Simulation summary

In experiments on Ni2MnIn (Fm-3m), the saturation moment per atom is 1.1 μB (powder, ground-state spontaneous magnetisation). We ran PBEsol on L21 Ni2MnIn and found that its total magnetic moment per atom is 1.03 μB per atom. When Sr4Cu3Pd (space group Pm) is calculated with PBEsol, the atomic volume is 30.3 Å³ per atom. When the Mo_{Nb} defect (next to 4 Ge, 4 Nb, 4 Ni and 1 Si) in Nb2Ni2GeSi (space group P4mm) (1/8 substitution) is calculated with BEEF-vdW, the DOS within ~0.4 eV of E_F is 0.705 states/eV per atom. When the neutral Hf_{Zn} defect (site 3 of 4) in HfZr2NbZn8 (space group Cm) (36 atoms/cell) is calculated with r2SCAN, the mean radial displacement of the defect's first coordination shell (positive outward) is 0.101 Å and the maximum host-atom displacement Δr_max is 0.125 Å. When Si7C4Ge3 (space group P1) is calculated with LDA, the DOS within ~0.4 eV of E_F is 0.145 states/eV per atom. When a (11-20) slab of RbLiTeCl6 (space group P312) (film thickness 9.9 Å) is calculated with r2SCAN, the calculated smallest direct gap is 2.176 eV. When the (110) surface of WCo5Al4 (space group P4/mmm) (3.9 Å film) is calculated with r2SCAN, the DOS within ~0.2 eV of E_F is 0.437 states/eV per atom, the degree of spin polarisation around E_F is -0.07 % and the maximum local spin moment is 1.666 μB. When a (110) slab of La4Sc (space group I4/mmm) (film thickness 7.7 Å) is calculated with MACE-MPA-0 (machine-learned potential), the surface energy is 0.68 J m⁻². When Cs2TaBrI5 (space group I4mm) is calculated with PBEsol, the DOS within ~0.4 eV of E_F is 0.714 states/eV per atom. When the In_{Nb} defect in a sheet of niobium oxide dibromide (1/8 substitution) is calculated with HISS+SOC, the calculated max. energy gap near E_F is 1.466 eV and the calculated energy of the lowest unoccupied state relative to the highest occupied state is 1.466 eV. We ran r2SCAN on the In_{Hg} defect in HgZnO2 (space group I-42d) (1/8 substitution) and found that its substitution energy E_sub is -3.16 eV. When the O_{F} defect in RbAgPtF6 (space group P312) (5.56% O substitution) is calculated with r2SCAN, the total spin magnetic moment of the cell is 1 μB and the maximum local spin moment is 0.468 μB. We ran r2SCAN on K4Pd2Te3Se (space group Cm) and found that its electron band mass is 0.56 m_0. We ran PBEsol on Be2ZnHgS4 (space group Pm) and found that its m_h* (harmonic average over directions) is 0.862 m_0, its polycrystalline shear modulus in the Voigt-Reuss-Hill approximation is 38.92 GPa, its modulus of elasticity (Hill average) is 100.4 GPa, its maximum phonon frequency at Γ (simulation cell) is 582.6 1/cm, its formation energy referenced to the Pmn21 phases of BeZnS2 and BeHgS2 is 6.658 meV/atom and its ν_VRH is 0.290. When the neutral Pt_{Ni} defect in Sr2PtNiO6 (space group R-3) (40-atom cell, μ_i = μ_i(pure element)) is calculated with optPBE-vdW (remark: doubtful: it includes the strain energy of another functional's geometry), the formation energy E_f is 1.10 eV. When a (100) slab of NaBGeO4 (space group I-4) (film thickness 12.1 Å) is calculated with PBEsol, the surface energy is 1.42 J m⁻². When a (100) slab of Ag2AuVS4 (space group I-42m) (film thickness 8.3 Å) is calculated with HSEsol+SOC, the calculated energy band gap is 0.65 eV. When LaY4Se5 (space group R-3m) is calculated with PET-OMAD-S (machine-learned potential), the polycrystalline shear modulus in the Voigt-Reuss-Hill approximation is 26.47 GPa, the modulus of elasticity (Hill average) is 71.33 GPa, the elastic stiffness c11 is 116.5 GPa, the elastic stiffness c12 is 47.11 GPa, the elastic stiffness c13 is 70.97 GPa and the elastic stiffness c33 is 90.10 GPa. We ran r2SCAN on Au substituting for Ru in Ti3MoRu2 (space group P4/mmm) (1 in 8) and found that its substitution energy E_sub is 0.82 eV. When a (0001) slab of SnGe (space group P63/mmc) (7.1 Å thick hydrogen-passivated film) is calculated with PBEsol, the ionization potential (IP) is 4.57 eV. When the (110) surface of Ga2SnTe (space group I-42d) (10.9 Å film) is calculated with LDA, the ionization potential (IP) is 4.60 eV. We ran HSE06 on the Cd_{Ag} defect (site 13 of 17) in Ag17Cu3 (space group P1) (1/34 substitution) and found that its substitution energy E_sub is -0.23 eV. When a (010) slab of CaMg2S3 (space group Immm) (film thickness 5.4 Å) is calculated with PBEsol, the conduction band minimum below the vacuum level is 2.20 eV. We ran PBEsol on a (110) slab of FeCo2Ni (space group P4mm) (film thickness 7.0 Å) and found that its total magnetic moment per atom is 1.72 μB per atom. We ran PET-OMAD-S (machine-learned potential) on a (11-20) slab of AlB2-type BaGa2 (space group P6/mmm) (film thickness 13.1 Å) and found that its surface energy is 0.70 J m⁻². When a (100) film of BeCN2 (about 9 Å thick (on the ordered crystal's own axes), with Si for the outermost C) is calculated with LDA, the ionization potential (IP) is 5.32 eV. We ran rev-vdW-DF2 on a sheet of SnZnSSe (space group R3m) (2 layers) (remark: doubtful) and found that its electron band mass is 0.48 m_0. We ran PET-MAD-S 1.6 (machine-learned potential) on Y6Cu4AgAu (space group I4/mmm) and found that its isotropic aggregate V_S is 2.140 km s⁻¹ and its Debye characteristic temperature from elastic data is 255.4 K. When Mg8Si3Ge (space group Pm-3m) is calculated with PET-OMat-S (machine-learned potential), the isotropic aggregate V_S is 4.462 km s⁻¹ and the Debye characteristic temperature from elastic data is 527.1 K. When the In_{Ag} defect in Pt9AgCu2 (space group P4/mmm) (1/4 substitution) is calculated with PBEsol, the DOS within ~0.4 eV of E_F is 0.841 states/eV per atom. We ran MACE-MPA-0 (machine-learned potential) on CaTaNO2 (space group Pmc21) and found that its enthalpy of formation is -2.52 eV per atom. When Pd4AuAl (space group C2/m) is calculated with HSE06, the DOS within ~0.4 eV of E_F is 0.317 states/eV per atom.